{"compound": "MnAs2O6", "space_group": "P-31m, No. 162", "method": "derived from the RPA on the spins' coupling (on r2SCAN+U's orbitals)", "remark": "too small to rank the orders", "abs(ΔE_RPA) between FM and the lowest-lying non-FM ordering [meV per magnetic atom]": 3}
{"compound": "Sr2Cu6As5", "space_group": "I4/mmm", "system": "(107) surface", "method": "r²SCAN", "workfunction [eV]": 4.04}
{"compound": "PbSb2O6-type SrSb2O6", "space_group": "P-31m", "system": "(10-11) surface", "method": "r²SCAN", "γ_surf [J m-2]": 0.99}
{"compound": "La3PN5", "space_group": "I4/mcm, No. 140", "method": "r2SCAN+rVV10", "net magnetic moment μ [μB per atom]": 0.11}
{"compound": "MoRu2", "space_group": "C2/m, No. 12", "method": "r²SCAN", "cell volume per atom [Å3/atom]": 14.2}
{"compound": "MnGe2Se4", "space_group": "Pnma, No. 62", "system": "double counting: following, bands: r2scan, kelvin: 600", "method": "r2SCAN+DMFT at 600 K, paramagnetic", "maximum persistent local moment μ_loc (one Cartesian component, paramagnetic DMFT) [μB]": 4.80, "highest DMFT-calculated instantaneous local moment along the quantization axis [μB]": 4.82}
{"compound": "aluminum antimonide (AlSb)", "experiment": "smallest direct gap = 2.3 eV (zincblende, 295 K, critical point E0, electroreflectance)", "method": "HSE06", "calculated minimum vertical gap between the valence and conduction bands [eV]": 2.31}
{"compound": "V2O5", "space_group": "C2/m", "experiment": "V2O5 (Pmmn): smallest direct gap = 2.3 eV (powder, diffuse reflectance)", "method": "HSE06", "calculated minimum vertical gap between the valence and conduction bands [eV]": 3.31}